{"compound": "layered CoLiO₂", "method": "PET-OMat, harmonic, on a structure that the potential relaxed and DFT didn't", "remark": "without LO-TO splitting", "highest optical phonon frequency at Γ [1/cm]": 566, "lab value": "highest zone-centre phonon 595 cm⁻¹ (rhombohedral layered, Raman spectroscopy)"}
{"compound": "Cr3Si", "space_group": "Pm-3n", "method": "rVV10", "cell volume per atom [Å³/atom]": 11.6, "lab value": "volume 11.81 Å³/atom (diffraction)"}
{"compound": "LaPdBi", "space_group": "F-43m", "method": "B3LYP", "a [angstrom]": 7.030, "lab value": "a = 6.82 Å"}
{"compound": "MnPS₃", "space_group": "C2/m", "system": "lattice parameters and atomic positions from r2SCAN+rVV10", "method": "PBE0", "theoretical E_gap [eV]": 3.66, "lab value": "band gap 3.0 eV"}
{"compound": "monoclinic O₄₉W₁₈", "method": "r²SCAN0", "spin magnetic moment of W [μ_B]": 0.09}
{"compound": "Cu₂O₂Sr", "space_group": "I4₁/amd", "method": "r²SCAN+rVV10", "crystal cohesive energy [eV per atom]": 4.73}
{"compound": "NiO", "space_group": "Fm3̄m", "method": "DFT (PBEsol)", "remark": "of the electrons alone, at long wavelengths", "RI": 4.73, "linear birefringence": 0.000, "lab value": "refractive index 2.37 (293 K), size of the birefringence 0.003 (at 590 nm, thin layer, single antiferromagnetic domain below Néel temperature, optic axis [111], approximate)"}
{"compound": "M-type hexaferrite BaFe₁₂O₁₉", "method": "rVV10", "a [angstrom]": 5.727, "lattice constant c [angstrom]": 22.592, "lab value": "a = 5.892, c = 23.198 Å (298 K, XRD)"}
{"compound": "AlBr₃", "space_group": "P2₁/c", "method": "HSEsol", "remark": "it relaxed far from the starting structure", "E_f [eV per atom]": -1.22, "lab value": "formation enthalpy -527.2 kJ/mol (298.15 K, evaluated thermochemical table)"}
{"compound": "CdS₄Yb₂ thiospinel", "method": "hybrid DFT (HSE06)", "remark": "in its own antiferromagnetic order", "magnetic moment [μ_B/atom]": 0.00}
{"compound": "full-Heusler Co₂SnTi", "method": "HSE06, corrected for spin-orbit coupling", "E_f [eV per atom]": -0.42, "lab value": "formation enthalpy -154 kJ/mol, or -0.398 eV/atom (powder, 298 K, high-temperature direct synthesis calorimetry)"}
{"compound": "δ-H₂Ti", "space_group": "Fm3̄m", "method": "vdW-DF3-opt2", "cell volume per atom [Å³/atom]": 7.1, "lab value": "volume 7.42 Å³/atom (diffraction)"}